Computed values

We ran GGA-PBEsol on ordered InP₀.₅Sb₀.₅ in R3m, no. 160 (-0.8% biaxial strain parallel to (112̄0)) and found that its volume is 29.6 Å³ per atom.
We ran LDA on NaSrTa2O6 in Cmmm (-1% biaxial strain in the (001) plane) and found that its volume is 12.1 Å³ per atom.
We ran GGA-PBEsol on TiO₂(B) in C2/m, no. 12 (-2% biaxial strain parallel to (001)) and found that its volume is 11.6 Å³ per atom. Experiment gives unstrained TiO2 (P42/mnm) a volume of 10.41 Å³/atom (diffraction).
When BiSb₃Te₆ in R3m, no. 160 (-3% biaxial strain parallel to (0001)) is calculated with LDA, the volume is 30.9 Å³ per atom.
When MoZrCuO₆ in P4₂nm, no. 102 is calculated with SevenNet-0+D3(BJ) (machine-learned potential), the volume is 11.8 Å³ per atom.
When ordered SnS₀.₅Se₁.₅ in P3̄m1, no. 164 (P3̄m1 atomic arrangement with 12% mixed pairs) is calculated with PET-MAD-S 1.6+D3(BJ) (machine-learned potential), the volume is 25.2 Å³ per atom.
When antifluorite PbMg₂ is calculated with PBE+D3, the volume is 26.7 Å³ per atom. In experiments on PbMg2 (Fm-3m), the volume is 26.62 Å³/atom (diffraction).
We ran GGA-PBEsol on Al₄CuNi₃ in P4/mmm, no. 123 and found that its volume is 12.0 Å³ per atom.
We ran GGA-PBE on Al₂SrSi₂ in P3̄m1, no. 164 (uniaxial strain ∥ [0001]: +1%) and found that its volume is 23.0 Å³ per atom.
We ran GGA-PBE on Al₃PN₂ in Cmc2₁, no. 36 (uniaxial strain ∥ [001]: -4.5%) and found that its volume is 12.9 Å³ per atom.
We ran PET-OMat-S (machine-learned potential) on Hf3Zr3N4 in Cm (+1% uniaxial strain along [001]) and found that its volume is 14.3 Å³ per atom.
When MoP in P6̄m2, no. 187 (-1% biaxial strain parallel to (101̄0)) is calculated with SevenNet-l3i5 (machine-learned potential), the volume is 14.5 Å³ per atom. Experiment gives unstrained MoP (P-6m2) a volume of 14.35 Å³/atom (diffraction).
We ran MACE-MPA-0 (machine-learned potential) on antiperovskite GaCo₃N and found that its volume is 10.5 Å³ per atom.
We ran r²SCAN on RuGe2 in Cmce (+2% biaxial strain in the (001) plane) and found that its volume is 16.4 Å³ per atom.
When NiRu₃ in P6̄m2, no. 187 is calculated with r²SCAN, the volume is 12.9 Å³ per atom.
When Al₃Hf₃C₅ in P6₃/mmc, no. 194 (-1% biaxial strain parallel to (101̄0)) is calculated with GGA-PBE, the volume is 11.8 Å³ per atom.